{"compound": "CsCl-type NiAl", "method": "LDA", "remark": "doubtful: it includes the strain energy of another functional's geometry", "formation energy per atom [eV/atom]": -0.67, "experiment": "formation enthalpy -0.6872 eV/atom (solution calorimetry)"}
{"compound": "Al9 Ba4 Sr1", "space_group": "R3m", "method": "PBE+D3", "remark": "doubtful: it includes the strain energy of another functional's geometry", "formation energy per atom [eV/atom]": -0.27}
{"compound": "Ga6PN5", "space_group": "Cm", "method": "r²SCAN", "remark": "doubtful: it includes the strain energy of another functional's geometry", "formation energy per atom [eV/atom]": -0.45}
{"compound": "rhombohedral BiI₃", "method": "PBEsol+D3", "remark": "doubtful: it includes the strain energy of another functional's geometry", "formation energy per atom [eV/atom]": -0.82, "experiment": "formation enthalpy -150.7 kJ/mol (298 K)"}
{"compound": "SnSi7", "space_group": "P-43m", "method": "GGA-PBE", "formation energy per atom [eV/atom]": 0.08}
{"compound": "Cu2 Se2 Tl1", "space_group": "I4/mmm", "method": "GGA-PBEsol", "formation energy per atom [eV/atom]": -0.24, "experiment": "formation enthalpy -118.6 kJ/mol, or -0.2459 eV/atom (298 K, EMF of cells with a Cu+ solid electrolyte)"}
{"compound": "Mo1 Se1 Te1", "space_group": "Pm", "method": "PET-OMAD-S+D3(BJ) (machine-learned potential)", "formation energy per atom [eV/atom]": -0.46}
{"compound": "Si8 Ta1 Ti1 Zr2", "space_group": "Cm", "method": "SCAN", "remark": "doubtful: it includes the strain energy of another functional's geometry", "formation energy per atom [eV/atom]": -0.49}